formula; symmetry; case; functional; remark; result; measured
monoclinic PbCd2ZnSe4 (lead cadmium zinc selenide); No. 6; -; GGA-PBEsol; -; B0 34 GPa; -
cubic titanium disulfide; -; (110) plane strained biaxially by -0.75%; GFN1-xTB (tight binding); -; mean atomic volume 19 Å³ per atom; unstrained TiS2 (C2/m): volume = 39.12 Å³/atom (diffraction)
tetragonal Pt2Cu2InSn intermetallic; No. 107; -; MACE-MPA-0 (machine-learned potential); without LO-TO splitting; highest Γ-point phonon frequency 182 cm^-1; -
orthorhombic PdNO2F6; No. 65; pressurized to 1.5 GPa; HLE17; -; magnetic moment 0.1 μB/atom; -
Al2AsSb; R3m; -; r²SCAN; -; electron band mass 0.13 mₑ; -
tetragonal BeCu2SnTe4 (beryllium copper tin telluride); No. 82; -; PET-OMat-S (machine-learned potential); -; heat of formation -0.2 eV/atom; -
β-beryllium oxide; -; -; optPBE-vdW; -; calculated Eg^dir 7.259 eV; BeO (P63mc): band gap = 10.4 eV
tetragonal ordered Ta1.5Nb0.5Re; No. 123; -; MS-PBEl; -; heat of formation -0.3 eV/atom; -
KBr2; C2/m; -; r²SCAN; without LO-TO splitting; highest Γ-point phonon frequency 200 cm^-1; -
Sc2InAlN4; R-3m; -; rMS-RPBEl; -; heat of formation -1.0 eV/atom; -
monoclinic MgPb2SnS4 (magnesium lead tin sulfide); No. 12; -; GGA-PBEsol; doubtful; "⟨ε∞⟩ 14.74; direction-averaged lattice contribution to the thermal conductivity at 300 K 1.477 W m⁻¹ K⁻¹; mean phonon thermal conductivity κph at 300 K, excluding phonon-isotope scattering 1.480 W m⁻¹ K⁻¹; directionally averaged long-wavelength refractive index 3.840"; -
orthorhombic Zr3MoIr2 intermetallic; No. 65; using the Ti3MoIr2 cell parameters; HSE; -; calculated band gap 0.0 eV; -
Ti4RuAg; P4/mmm; -; GGA-PBEsol; -; "ρλ figure of merit for basal-plane transport 13.64 10⁻¹⁶ Ω m²; c-axis resistivity scaling figure of merit (ρ0λ) 34.37 10⁻¹⁶ Ω m²; Poisson's ratio (Hill) 0.283; longitudinal wave speed cL in a polycrystal 5.913 km/s; isotropic aggregate VS 3.251 km/s; θD from elastic constants 430.1 K"; -
hexagonal VPtGa intermetallic; No. 194; -; optB88-vdW; "not the ground state; doubtful"; heat of formation -0.4 eV/atom; -
trigonal BaInAlGe2 (barium indium aluminum germanide); No. 156; -; HSE; -; "elastic stiffness coefficient c33 91.37 GPa; elastic stiffness coefficient c44 22.28 GPa; Poisson's ratio (Hill) 0.249; longitudinal wave speed cL in a polycrystal 4.167 km/s; isotropic aggregate VS 2.409 km/s; θD from elastic constants 266.1 K"; -
tetragonal Ta2NbSi2 (tantalum niobium silicide); No. 127; -; HSE; -; calculated band gap 0.0 eV; -
thortveitite (Sc2Si2O7); C2/m; +1.5% biaxial strain in the (100) plane; DD-RSH-CAM; -; calculated band gap 8.8 eV; -
monoclinic BeZn2STeSe; No. 5; -; HSE; -; calculated band gap 2.6 eV; -
monoclinic ordered Mg0.5Zn0.5S0.75Se0.25; No. 6; +1.6% [010] uniaxial strain; PBEsol+D3(BJ); -; "ΔE vs. the undeformed cell 1.036 meV per atom; uniaxial stress (tension positive) 0.993 GPa"; -
trigonal Na2LiRhH6 (sodium lithium rhodium hydride); No. 164; (0001) plane strained biaxially by -1.6%; r²SCAN; -; mean atomic volume 11 Å³ per atom; -
rhombohedral Cs2TeN2; No. 166; -; GGA-PBEsol; -; mean atomic volume 34 Å³ per atom; -
rhombohedral Ba2OsBiO6 (barium osmium bismuth oxide); No. 148; pressurized to 1.5 GPa; HSE; not the ground state; maximum spin magnetic moment on a single atom 1.688 μ_B; -
TiNiCuAl; F-43m; -0.5% biaxial strain in the (001) plane; MACE-MPA-0 (machine-learned potential); without LO-TO splitting; highest Γ-point phonon frequency 287 cm^-1; -
BaAuZn2Ga; Imm2; at 2 GPa; GGA-PBEsol; -; DOS near EF (about ±0.2 eV) 0.529 states/eV per atom; -